DFT results

According to DFT-PBEsol, TiRhPdCu [No. 47] (in the ZrRhPdCu lattice) has an intrinsic resistivity at 300 K of 24.0 uOhm cm.
According to DFT-r2SCAN, TiNbCu4Al2 [Pmm2] has an intrinsic resistivity at 300 K of 43.0 uOhm cm.
At the DFT-PBEsol level, Ti6ZnSn2 [P-62m] shows an intrinsic resistivity at 300 K of 71.8 uOhm cm.
According to DFT-r2SCAN, TiMoCu [P4/nmm] (-0.75% biaxial strain in the (100) plane) has an intrinsic resistivity at 300 K of 12.6 uOhm cm.
At the DFT-r2SCAN level, Cd2AuZn3 [No. 166] shows an intrinsic resistivity at 300 K of 17.8 uOhm cm.
According to DFT-r2SCAN, HfNb2Mo3 [No. 65] has an intrinsic resistivity at 300 K of 14.1 uOhm cm.
At the DFT-PBEsol level, RhAl3 [No. 223] shows an intrinsic resistivity at 300 K of 20.6 uOhm cm.
According to DFT-r2SCAN, Y2Pt2In [Immm] has an intrinsic resistivity at 300 K of 29.5 uOhm cm.
According to DFT-PBEsol, NbSi2C3 [No. 119] has an intrinsic resistivity at 300 K of 94.3 uOhm cm.
According to DFT-r2SCAN, Ti4GaGe [No. 123] (in the V4GaGe lattice) has an intrinsic resistivity at 300 K of 44.5 uOhm cm.
At the DFT-r2SCAN level, CaPtAs [No. 187] (in the LaPtAs lattice) shows an intrinsic resistivity at 300 K of 30.3 uOhm cm.
At the DFT-PBEsol level, Ta6C3N [No. 146] shows an intrinsic resistivity at 300 K of 67.5 uOhm cm.
According to DFT-PBEsol, RuCuAl6 [No. 225] has an intrinsic resistivity at 300 K of 32.6 uOhm cm.
According to DFT-r2SCAN, Co2CuAl5 [No. 6] has an intrinsic resistivity at 300 K of 16.8 uOhm cm.
According to DFT-PBEsol, delafossite PdCoO2 has an intrinsic resistivity at 300 K of 4.4 uOhm cm. Measurements on it find a resistivity of 1070 μΩ cm (single crystal, along c, 300 K).
According to DFT-PBEsol, ZrNi4Zn [No. 216] has an intrinsic resistivity at 300 K of 34.5 uOhm cm.